SrHCl (P4/nmm)
functional: r2SCAN+rVV10
atomic volume: 19 Å³/atom
experiment: volume 19.55 Å³/atom (diffraction)

IrCu2Al3 (Cmmm), +2.4% biaxial strain parallel to (001)
functional: r2SCAN meta-GGA
mean density of states in a window of roughly ±0.2 eV centred on EF: 0.254 states/eV per atom
strain energy per atom: 9.158 meV atom⁻¹
average of the two in-plane principal stresses (tension taken as positive): 4.744 GPa

InGaNAs (R3m)
functional: r2SCAN meta-GGA
density of states at the Fermi energy: 0.081 states/eV per atom

RuNiBi2 (P-3m1), ε_biax = +1.6% in the (0001) plane, all other strains zero
functional: MACE-MPA-0 (machine-learned potential)
strain energy per atom: 6.316 meV atom⁻¹
average of the two in-plane principal stresses (tension taken as positive): 2.975 GPa